## LaC3O6H3 (space group R3m)
DFT-HSE06 results
calculated smallest direct gap: 6.162 eV

## AgAlSe2 (space group P42/m)
DFT-HSE06 results
calculated smallest direct gap: 3.728 eV
observed: AgAlSe2 (chalcopyrite, I-42d): band gap = 2.55 eV

## B$_3$P$_2$Sb (space group P3m1, No. 156)
evGW@r2SCAN results
calculated smallest direct gap: 1.944 eV

## AuRhO$_2$ (space group R$\bar{3}$m, No. 166)
DFT-HSE06 results
calculated smallest direct gap: 2.750 eV

## CsScGeBr$_6$ (space group P312, No. 149), at a pressure of 2 GPa
DFT-HSE06 results
calculated smallest direct gap: 3.468 eV

## Sr$_4$ZnCdAs$_4$ (space group Cm, No. 8)
PBEsol0 results
calculated smallest direct gap: 1.782 eV

## Li$_2$BeSi (space group F$\bar{4}$3m, No. 216)
DFT-PBEsol results
calculated smallest direct gap: 0.986 eV

## Cs$_2$MoO$_2$S$_2$ (space group C2/c, No. 15)
WC results
calculated smallest direct gap: 2.408 eV

## ordered In$_{0.75}$Al$_{0.25}$P (space group R3m, No. 160), [11$\bar{2}$0], [0001] shear strain component = +0.75%
DFT-r2SCAN results
calculated smallest direct gap: 1.481 eV
observed: In0.75Al0.25P (alloy, P63mc): band gap = 2.05 eV (nanostructure, 300 K, cathodoluminescence)

## InAlPAs (space group R3m)
DFT-HSE06 results
calculated smallest direct gap: 2.063 eV

## ordered Cd$_{0.2}$Zn$_{0.8}$Te (space group R3m, No. 160)
DFT-HSE06 results
calculated smallest direct gap: 1.894 eV

## CaCdHgF$_6$ (space group Imm2, No. 44), in the unit cell of SrCaHgF$_6$
DD-PBE0 results
calculated smallest direct gap: 6.601 eV